Task: estimate the HSE06@PBE result for a (0001)-oriented film of CdSnO3 (thickness t ≈ 15 Å (ordered-cell indices)).
Answer: calculated band gap 3.11 eV

Q: What does DFT-HSE06 give for ScInN2 (P4/mmm)?
A: The calculated band gap is 1.67 eV.

Task: estimate the HSE06@PBE result for a two-dimensional structure of ZrPtS2Se2 (No. 6) (1-layer slab).
Answer: calculated band gap 1.21 eV

Q: What does HSE06+D3(BJ)-ATM give for HgZn5S4Se2 (No. 8)?
A: The calculated band gap is 1.92 eV.

Task: estimate the DFT-PBEsol result for ZnP2 (No. 98).
Answer: calculated band gap 0.83 eV
Experimentally, ZnP2 (P41212) has a band gap of 2.21 eV (optical spectra).

Q: What does HSEsol give for TiSiO4 (No. 5)?
A: The calculated band gap is 5.42 eV.

Task: estimate the DFT (LDA) result for LiTiO2(001) (No. 141) (d_slab = 6.3 Å).
Answer: calculated band gap 0.00 eV

Q: What does DFT (LDA) give for a sheet of SnO2 (P63mc) (2 layers)?
A: The calculated band gap is 2.27 eV.
Experimentally, bulk SnO2 (P42/mnm) has a band gap of 3.6 eV (300 K, optical).

Q: What does PBE0@PBE give for ordered BeTe0.25Se0.75 (No. 215)?
A: The calculated band gap is 3.43 eV.

Task: estimate the DFT-PBE result for a (111)-oriented film of Pt3Zn (~9 Å thick, outermost Zn replaced by Li).
Answer: calculated band gap 0.00 eV

Task: estimate the LDA (VWN) result for rocksalt TiC.
Answer: calculated band gap 0.00 eV

Q: What does DFT-PBE give for ordered Mg0.5Zn0.5O(11-20) (No. 166) (d_slab = 4.5 Å)?
A: The calculated band gap is 0.19 eV.
Measurements on Mg0.5Zn0.5O (alloy) find a band gap of 4.5 eV (film).